1. Pb2Zn3S2Te3 (R3m): PBE0+SOC cell volume per atom 31.1 Å^3/atom
2. B$_{2}$Co$_{3}$Y (P6/mmm): PET-OMat-S (machine-learned potential) cell volume per atom 10.9 Å^3/atom [measured: volume = 11.11 Å³/atom (diffraction)]
3. Cu$_{2}$Mg$_{3}$NiY$_{6}$ (Cmmm), +1% (010) biaxial strain, out-of-plane dimension fixed: PET-OMat-S (machine-learned potential) (remark: without LO-TO splitting) highest Γ-point phonon frequency 223 cm⁻¹
4. BeCd2Te3 (P3m1), +2.4% biaxial strain in the (0001) plane: mBEEF total energy per atom referenced to zero strain 7.116 meV/atom, average in-plane stress (σ$_{xx}$ + σ$_{yy}$)/2 (tensile > 0) 1.722 GPa
5. Al$_{2}$GaIn$_{2}$P$_{5}$ (I$\bar{4}$m2), +1.5% shear, axes [110] and [001]: PBEsol calculated direct gap E$_{g}$,dir 1.393 eV
6. NbNi$_{5}$ (F$\bar{4}$3m), 6 GPa: OFR2 mean density of states in a window of roughly ±0.2 eV centred on E$_{F}$ 0.722 states/eV per atom
7. B4PAsSb2 (Pmm2), at 6 GPa: rev-vdW-DF2 cell volume per atom 14.7 Å^3/atom
8. Br$_{2}$PtTe (P2$_{1}$/m): r2SCAN+rVV10 mean first-shell distance at the Br site 2.599 Å
9. Ti2Al (Immm): HSE06 mean density of states in a window of roughly ±0.2 eV centred on E$_{F}$ 0.318 states/eV per atom, mean magnitude of the group velocity on the Fermi surface 4.440 10⁵ m/s
10. Be$_{2}$Hg$_{2}$SSe$_{3}$ (Pm): optPBE-vdW orientationally averaged effective hole mass (harmonic average) 0.241 m0, polycrystalline shear modulus in the Voigt-Reuss-Hill approximation 24.70 GPa, VRH-averaged elastic modulus E 64.74 GPa, maximum phonon frequency at Γ (simulation cell) 529.2 cm⁻¹, ν$_{VRH}$ 0.310, polycrystalline longitudinal sound velocity 3.773 km/s
11. NTi$_{2}$Zn (C2/m): optPBE-vdW cell volume per atom 13.3 Å^3/atom
12. BePbSn$_{2}$Te$_{4}$ (P2/m): vdW-DF-cx (remark: doubtful: it includes the strain energy of another functional's geometry) formation energy from the elements -0.15 eV atom⁻¹